Sc3P2 (P4/m, No. 83), -1% biaxial strain in the (001) plane
functional: DFT (LDA)
N(E) within ~0.4 eV of E_F: 0.851 states/eV per atom

MnSb (P63/mmc), started as Pnma
functional: DFT-PBEsol
magnetic moment per atom: 1.4 Bohr magnetons per atom
observed: saturation moment per atom 1.76 μB (NiAs type)

PdTi7Si8 (Pm, No. 6)
functional: MACE-MPA-0 (machine-learned potential)
average volume per atom: 15 Å^3/atom

Zn2Ti (P63/mmc, No. 194), -1% uniaxial strain along [11-20]
functional: TPSS
N(E) within ~0.4 eV of E_F: 0.658 states/eV per atom
degree of spin polarisation around E_F: -13.26 %
largest on-site spin moment: 0.955 μB

ScInN2 (P-3m1)
functional: MACE-MPA-0 (machine-learned potential)
average volume per atom: 12 Å^3/atom

H2SeO3 (P1, No. 1), at 4 GPa
functional: rev-vdW-DF2
average volume per atom: 9 Å^3/atom

Sb2SSeI2 (Pmn21)
functional: PBE+D3(BJ)
average electron effective mass: 0.33 m_e

Si2N2O (Cmc21, No. 36)
functional: DFT (LDA)
average volume per atom: 12 Å^3/atom
observed: volume 11.81 Å³/atom (diffraction)

h-BN
functional: DFT (LDA)
average electron effective mass: 0.50 m_e

Zn2GeSiN4 (Pc, No. 7), -1% uniaxial strain along [001]
functional: DFT-PBEsol
calculated E_g^dir: 2.587 eV

TaPb2ScSe6 (Fm-3m, No. 225)
functional: DFT-PBEsol
heat of formation: -0.6 eV per atom

C, ultrathin sheet
functional: DFT-PBE
E_vac − E_F: 4.2 eV

WMoSe4 (P-3m1, No. 164)
functional: r2SCAN+D3(BJ)
average volume per atom: 21 Å^3/atom

In5PAs4 (I-4m2, No. 119), +4.5% biaxial strain in the (001) plane, other dimensions held
functional: DFT-PBE
avg. NN distance r_NN: 2.735 Å
distance from indium to the closest atom in its first coordination shell: 2.694 Å
maximum first-shell In–neighbour separation r_max: 2.754 Å

AlTlPAs (Pmm2, No. 25)
functional: PET-OMAD-S (machine-learned potential)
bulk modulus B: 62 GPa

ZrS2 (P21/c, No. 14), +1.5% uniaxial strain along [001]
functional: DFT-PBEsol
average volume per atom: 20 Å^3/atom